DFT results

Within HSE06+D3, Na2ZnSn2S6 (space group Fdd2) is found to have a cell parameter a of 12.840 angstrom, a unit-cell parameter b of 23.194 angstrom and a lattice constant c of 7.144 angstrom. Experimentally, it has a = 12.951, b = 23.58, c = 7.285 Å (293 K, diffraction, on the paper's own axes). Ca$_{3}$WO$_{6}$ (calcium tungsten oxide) (space group P2$_{1}$/c, monoclinic) was studied in SCAN, where its cell parameter a equals 5.513 angstrom, its unit-cell parameter b equals 5.797 angstrom, its lattice constant c equals 9.678 angstrom and its beta equals 124.55 degrees. Experiment gives it a = 5.54, b = 5.79 Å (powder XRD, on the paper's own axes). ZrCl$_{4}$ (zirconium chloride) (space group P2/c, monoclinic) was studied in r2SCAN+D3, where its cell parameter a equals 6.340 angstrom, its unit-cell parameter b equals 7.387 angstrom, its lattice constant c equals 6.233 angstrom and its beta equals 109.02 degrees. As measured, it has a = 6.361, b = 7.407, c = 6.256 Å (X-ray diffraction, on the paper's own axes). Within PBEsol, intermetallic TaPt$_{3}$ (space group P2$_{1}$/m, monoclinic) is found to have a cell parameter a of 4.872 angstrom, a unit-cell parameter b of 5.538 angstrom, a lattice constant c of 9.277 angstrom and a beta of 100.64 degrees. CaAlSiN$_{3}$ (space group Cc, monoclinic) was studied in optB88-vdW, where its cell parameter a equals 9.885 angstrom, its unit-cell parameter b equals 5.673 angstrom, its lattice constant c equals 5.059 angstrom and its beta equals 90.13 degrees. Within PBE+D3, Th3P4-type La$_{3}$S$_{4}$ is found to have a cell parameter a of 8.638 angstrom. In experiments on it, a = 8.748 Å (Th3P4 type). Nb$_{2}$CAs MAX phase was studied in AM05, where its cell parameter a equals 3.290 angstrom and its lattice constant c equals 11.910 angstrom. In experiments on it, a = 3.322, c = 11.911 Å (293 K, powder XRD). Within SCAN, MoF$_{5}$ (molybdenum fluoride) (space group C2/m, monoclinic) is found to have a cell parameter a of 9.489 angstrom, a unit-cell parameter b of 14.135 angstrom, a lattice constant c of 5.107 angstrom and a beta of 97.22 degrees. In the lab, it shows a = 9.65, b = 14.245, c = 5.31 Å (293 K, powder XRD, on the paper's own axes).